DFT results

Q: What does DFT (PBEsol) give for a 2D form of BiTeCl (remark: doubtful)?
A: The ionization energy is 5.90 eV.

Q: What does DFT (PBE) give for a sheet of ZrSnS4 (-1% uniaxial strain in its plane, at right angles to a shortest lattice vector)?
A: The transverse in-plane strain ε_trans is 0.205 %.

Q: What does vdW-DF-cx give for HfZrO4 (space group I-4m2)?
A: The calculated lowest direct bandgap is 4.271 eV.

Q: What does DFT (PBEsol) give for orthorhombic Hf2VN3 (space group Immm, #71) (in the ferromagnetic phase)?
A: The formation energy per atom is -1.60 eV/atom.

Q: What does rev-vdW-DF2 give for α-SnSe (ε_biax = -2.4% in the (100) plane)?
A: The a is 11.84 Å, the lattice parameter b is 4.107 Å, the unit cell dimension c is 4.333 Å, the density ρ is 6.233 g/cm^3, the mean distance to the closest neighbouring atom is 2.784 Å and the minimum first-shell distance around Sn is 2.784 Å.
As measured, SnSe (low-temperature orthorhombic, Pnma) has a = 11.53 Å (Pnma setting, powder XRD, on the paper's own axes). As measured, unstrained SnSe (Pnma) has a density of 6.179 g/cm³.

Task: estimate the PBE+D3 result for monoclinic CdHg2Zn3S6 (space group Cm, #8).
Answer: formation energy per atom -0.60 eV/atom

Task: estimate the DFT (PBE) result for orthorhombic ZrSi2C2Sn (space group Imm2, #44) (at the lattice parameters of GeSi2C2Sn).
Answer: mean distance to the closest neighbouring atom 2.028 Å and Zr-site bond length averaged over the 2 nearest neighbours 2.589 Å

Task: estimate the WC result for a 2D form of MoS2 (under an in-plane biaxial strain of -2.4%).
Answer: electron affinity χ 4.06 eV

Q: What does PET-OMat-S+D3(BJ) (machine-learned potential) give for trigonal WMo3S3Se5 (space group P3m1, #156)?
A: The volume per atom is 18.9 Å3/atom.

Q: What does SevenNet-l3i5+D3(BJ) (machine-learned potential) give for InAl3As4 (space group Cm) (+2% uniaxial strain along [001])?
A: The volume per atom is 24.4 Å3/atom.

Q: What does DFT (PBEsol) give for In5P3As2 (space group I-4m2)?
A: The formation energy per atom is -0.20 eV/atom.

Q: What does PET-OMat-S (machine-learned potential) give for monoclinic VPtS4 (space group C2/m, #12) (remark: doubtful: it includes the strain energy of another functional's geometry)?
A: The formation energy per atom is -0.49 eV/atom.

Q: What does DFT (PBE) give for trigonal Ta2NbCo9 (space group P-3m1, #164)?
A: The a is 5.136 Å, the unit cell dimension c is 6.292 Å, the density ρ is 11.38 g/cm^3 and the mean distance to the closest neighbouring atom is 2.567 Å.

Task: estimate the PET-MAD-S 1.6 (machine-learned potential) result for cubic SiSn (space group Pm-3m, #221).
Answer: formation energy per atom 0.68 eV/atom

Q: What does DFT-LDA give for tetragonal La2FeScO6 (space group P4/mmm, #123)?
A: The formation energy per atom is -3.21 eV/atom.

Q: What does rigid-ion Morse (force field) give for ScAl3O6 (space group P-3m1) (-1% biaxial strain in the (0001) plane)?
A: The E_strain is 2.532 meV per atom and the direction-averaged in-plane stress σip (positive for tension) is -4.335 GPa.